Crystal & Symmetry & System & Theory & Result \\
\hline
MgHgTe2 & R3m, no. 160 & - & r2SCAN+rVV10 & formation energy -0.58 eV per atom \\
GdScO3 & Pnma & - & PBEsol ΔSCF, scaled to measurement & energy of Ce³⁺'s lowest 4f-5d absorption 3.55 eV; energy of Ce³⁺'s 5d-4f emission 2.97 eV \\
Bi3O2F5 & Pnma & - & r2SCAN, for its lowest face & surface energy 0.25 J/m²; ionisation energy of the face 7.07 eV \\
Mg2CdO3 & P-3m1, no. 164 & - & r2SCAN meta-GGA & formation energy -2.35 eV per atom \\
Si2Te & I-42m, no. 121 & - & r2SCAN+rVV10 & calculated band gap 0.00 eV \\
La2ZnPdO6 & R-3, no. 148 & - & HSE06 hybrid DFT & least vertical distance from the electrons' band to the next, near its edge, in HSE06, up to 5 eV 1.30 eV \\
In3AsP2 & Cc & - & r2SCAN meta-GGA & magnetic moment 0.00 μB per atom \\
Na2NbI6 & R-3 & - & r2SCAN+rVV10 & bulk modulus 13 GPa \\
Ir3Si2 & P-3m1, no. 164 & - & r2SCAN meta-GGA & bulk modulus 264 GPa \\
Ni4Al3Si & Im-3m, no. 229 & - & r2SCAN meta-GGA & calculated band gap 0.00 eV \\
Hf2Al & I4/mcm, no. 140 & - & r2SCAN meta-GGA & calculated band gap 0.00 eV \\
CaZnBi2 & I4/mmm & (105) surface & r2SCAN meta-GGA & work function 3.68 eV \\